Computed values

| Compound | Space group | System | Functional | Remark | Result | experiment |
|---|---|---|---|---|---|---|
| AgNiO2 (silver nickel oxide) | C2/c, no. 15 | (001) surface plane, 5.0 Å film | HSE12 | - | calculated energy band gap 1.5 eV | - |
| Ta2Ir2Au | P4/mbm, no. 127 | - | PBEsol | - | E_f -0.4 eV atom⁻¹ | - |
| LaPtAuAl2 | - | (100) surface slab, about 9 Å thick (on the ordered crystal's own axes), with Ga for the outermost Al | r2SCAN | - | electron work function 3.9 eV | - |
| Co7Ag5Cu2 | P3m1 | Au substituting for Cu (site 1 of 2), 25% Au | PBEsol | - | DOS near EF (about ±0.4 eV) 0.767 states/eV per atom; spin polarization near the Fermi level -56.78 %; total spin moment ms of the cell 23.37 Bohr magnetons; max. atomic spin moment ms 1.755 Bohr magnetons | - |
| ordered AlAs0.5Sb0.5 (010) surface | R-3m, no. 166 | 7.6 Å film | PBEsol | - | mean NN distance 2.572 angstrom; vertical distance between the film's topmost and bottommost nuclei 6.035 angstrom; min. internuclear distance 2.508 angstrom | - |
| Ba6IrPt | R-3, no. 148 | - | r2SCAN+SOC | doubtful: it includes the strain energy of another functional's geometry | E_f -0.3 eV atom⁻¹ | - |
| Ga2Al2NP3 | Pm | As substituting for N (next to 2 Al and 2 Ga), 1 in 4 | r2SCAN | - | calculated maximum gap around the Fermi energy 0.939 eV; calculated energy of the lowest unoccupied state relative to the highest occupied state 0.939 eV | - |
| La5AuSn2 | Pbam | (010) surface, 12.8 Å film | PBEsol | - | γ_surf 1.0 J m-2 | - |
| Zr3SSe5 | P3m1, no. 156 | - | LDA | - | calculated maximum gap around the Fermi energy 0.243 eV; calculated energy of the lowest unoccupied state relative to the highest occupied state 0.243 eV | - |
| V2Ir3Pt3 | P-6m2, no. 187 | neutral antisite Ir on the Pt sublattice, 24-atom cell, from the pure elements | PET-OMAD-S (machine-learned potential) | - | formation enthalpy -0.2 eV | - |
| Ca2Cu3Ga | P63/mmc, no. 194 | neutral Ca vacancy defect, 36-atom cell | r2SCAN | - | DOS near EF (about ±0.4 eV) 0.440 states/eV per atom | - |
| In2MnNiO6 | P21/c, no. 14 | - | r2SCAN | - | max. atomic spin moment ms 2.773 Bohr magnetons | ordered moment 3 μB (for Mn, 1.5 K, neutron powder diffraction) |